rock salt cadmium sulfide, +2% (001) biaxial strain, out-of-plane dimension fixed by SCAN0 -> theoretical lowest direct band-gap energy E_dir 3.411 eV; vs measured: unstrained CdS (P63mc): band gap 2.4 eV (295 K)
LiRbSe [No. 187] by revPBE0 -> theoretical lowest direct band-gap energy E_dir 3.947 eV
AlB7N4P4 [No. 156] by DFT-HSE06 (remark: doubtful) -> theoretical lowest direct band-gap energy E_dir 1.690 eV
antifluorite rubidium oxide by WC -> theoretical lowest direct band-gap energy E_dir 2.192 eV
AlSiCN [P3m1], -1.5% biaxial strain in the (11-20) plane by DFT-HSE06 -> theoretical lowest direct band-gap energy E_dir 5.537 eV
Sr3Sn2O7 [Cmmm], on the lattice of Ba3Sn2O7 by DFT-HSE06 -> theoretical lowest direct band-gap energy E_dir 3.506 eV
ordered Mg0.5Zn0.5O [No. 141], under uniaxial strain of -2.4% in the [001] direction, other dimensions fixed by HSE12s -> theoretical lowest direct band-gap energy E_dir 5.528 eV; vs measured: Mg0.5Zn0.5O (alloy, P63mc): band gap 4.5 eV (film)
ordered AlSe0.5S0.5 [No. 160], in the Ga2SeS lattice by DD-RSH-CAM -> theoretical lowest direct band-gap energy E_dir 3.335 eV
wurtzite zinc telluride, +1.5% (10-10) biaxial strain, out-of-plane dimension fixed by DFT-HSE06 -> theoretical lowest direct band-gap energy E_dir 2.049 eV; vs measured: ZnTe (P63mc): band gap 2.3 eV (nanostructure, micro-photoluminescence of single nanowires at room temperature)
KO4TaTl2 [No. 8] by TPSS -> theoretical lowest direct band-gap energy E_dir 3.475 eV
Ba2O5RbTa [No. 71], +1.6% (010) biaxial strain, out-of-plane dimension fixed by r2SCAN+D3(BJ) -> theoretical lowest direct band-gap energy E_dir 3.676 eV
Mg6TeS4Se [Cm] by B1WC -> theoretical lowest direct band-gap energy E_dir 3.782 eV